| crystal | symmetry | case | functional | remark | result | measured |
|---|---|---|---|---|---|---|
| PbSb2Te4 | - | atomically thin sheet | DFT-PBE | - | E_vac − E_VBM 5.16 eV | - |
| CoNiSi2 | Pmc21, #26 | +3% biaxial strain in the (010) plane | PET-OMAD-S (machine-learned potential) | - | E_strained − E_unstrained 18.20 meV/atom; average in-plane stress (tensile positive) 8.051 GPa | - |
| O4TiV | Pnc2, #30 | -2.4% biaxial strain in the (100) plane | DFT-PBEsol | - | volume per atom 9.6 Å³/atom | - |
| B1 AsIn | - | +1.6% biaxial strain in the (111) plane | DFT-PBEsol | - | density of states N(E) averaged over approximately EF ± 0.2 eV 0.553 states/eV per atom; Fermi-surface average of vF 8.477 10⁵ m/s; E_strained − E_unstrained 3.292 meV/atom; average in-plane stress (tensile positive) 1.399 GPa | - |
| MgHg3Se2Te2 | P3m1 | - | PET-OMat-S (machine-learned potential) | without LO-TO splitting | highest-frequency Γ mode without LO–TO splitting 256 cm-1 | - |
| C4NbTiW2 | Pmm2, #25 | - | MACE-MPA-0 (machine-learned potential) | - | heat of formation -0.22 eV per atom | - |
| SnPbSi14 | P-42m | - | GFN1-xTB (tight binding) | - | elastic constant C44 44.75 GPa; Hill-averaged Poisson ratio 0.297; longitudinal wave velocity of the polycrystalline aggregate 6.317 km/s; vt (polycrystal) 3.392 km/s; Debye temperature from elastic constants 393.8 K | - |
| C11b AlCr2 | I4/mmm, #139 | +2% uniaxial strain along [110], other dimensions held | RPBE | - | density of states N(E) averaged over approximately EF ± 0.2 eV 0.905 states/eV per atom; Fermi-surface average of vF 2.557 10⁵ m/s; E_strained − E_unstrained 4.933 meV/atom; stress along the uniaxial loading direction (positive for tension) 6.373 GPa | - |
| CdClPSr | Pmm2, #25 | - | DFT-PBE | doubtful | density of states N(E) averaged over approximately EF ± 0.2 eV 0.061 states/eV per atom | - |
| CGeSn2 | P-4m2, #115 | - | DFT-PBEsol | without LO-TO splitting | highest-frequency Γ mode without LO–TO splitting 475 cm-1 | - |
| AlClO | - | atomically thin sheet, on the lattice of FeOCl | DFT-PBEsol | - | E_vac − E_VBM 7.98 eV | - |
| Nb | Im-3m, #229 | - | AM05 | - | volume per atom 17.5 Å³/atom | volume 18.56 Å³/atom (diffraction) |
| 6H-F3MgRb | - | - | DFT-PBEsol | - | volume per atom 14.0 Å³/atom | - |
| S6Sn2Zr | - | atomically thin sheet, on the lattice of TiSn2S6 | DFT (LDA) | - | theoretical energy band gap 0.66 eV | - |
| SnO | - | sheet | DFT-PBE | - | EA 2.73 eV | - |
| GeNi3Pd3Si2 | P-6, #174 | -3% biaxial strain in the (0001) plane | WC | - | volume per atom 12.5 Å³/atom | - |
| Ga2B2N3As | Pmm2 | - | DFT (LDA) | - | volume per atom 13.5 Å³/atom | - |
| Br3NY2 | Ibam, #72 | - | SevenNet-l3i5 (machine-learned potential) | - | lowest q = 0 optical phonon frequency ν_opt (minus sign if imaginary) -44.35 cm-1 | - |
| ClCsI2Sn | Pmmm, #47 | -1.5% uniaxial strain along [010], other dimensions held | revPBE | - | harmonic mean of the directional hole effective masses 0.429 mₑ; E_strained − E_unstrained 1.526 meV/atom; stress along the uniaxial loading direction (positive for tension) -0.672 GPa | - |
| NbO4V | Cmmm, #65 | spins alternating (001) planes | DFT (r2SCAN) | - | maximum local spin moment 1.290 Bohr magnetons | - |
| CHf4N5Nb2 | P-3m1, #164 | - | PW91 | doubtful: it includes the strain energy of another functional's geometry | heat of formation -1.55 eV per atom | - |
| O6PbSr2Ti | Fm-3m, #225 | - | DFT-PBE | without LO-TO splitting | highest-frequency Γ mode without LO–TO splitting 758 cm-1 | - |
| MgSe2Zn | R3m, #160 | - | PBEsol+D3(BJ) | - | volume per atom 23.4 Å³/atom | - |
| ZrWC2 | P-6m2 | +2.4% uniaxial strain along [1-100] | SevenNet-0 (machine-learned potential) | - | volume per atom 12.0 Å³/atom | - |
| BaO3W | Pm-3m, #221 | - | MS2 | - | density of states N(E) averaged over approximately EF ± 0.2 eV 0.336 states/eV per atom | - |
| As4Ga5In3N4 | P3m1, #156 | +1.5% uniaxial strain along [1-100] | DFT-PBE | - | E_strained − E_unstrained 1.046 meV/atom; stress along the uniaxial loading direction (positive for tension) 1.128 GPa | - |
| I4MnPb | R-3m, #166 | -0.5% biaxial strain in the (0001) plane | LDA+U | - | maximum local spin moment 4.548 Bohr magnetons | - |
| WMoS2Se2 | Pm | +3% biaxial strain in the (001) plane | PBE+D3(BJ) | - | longest Mo bond length in the first coordination shell 2.544 angstrom; out-of-plane strain normal to (001) -1.636 % | - |
| BrGdO | P4/nmm, #129 | -3% biaxial strain in the (001) plane | PBE+D3(BJ) | - | lowest q = 0 optical phonon frequency ν_opt (minus sign if imaginary) 83.20 cm-1 | - |
| Rh | Fd-3m, #227 | - | DFT (r2SCAN) | doubtful | K0 223 GPa | Rh (fcc, Fm-3m): bulk modulus 264 GPa (ultrasound) |
| W4Se7Te | Cm | - | PET-OMat-S+D3(BJ) (machine-learned potential) | - | Hill-averaged shear modulus GH 34.86 GPa; Hill-averaged Young's modulus 86.00 GPa; Hill-averaged Poisson ratio 0.233 | - |
| Ba2O6PbRu | P4/mmm, #123 | - | DFT-PBEsol | - | elastic constant C44 56.30 GPa | - |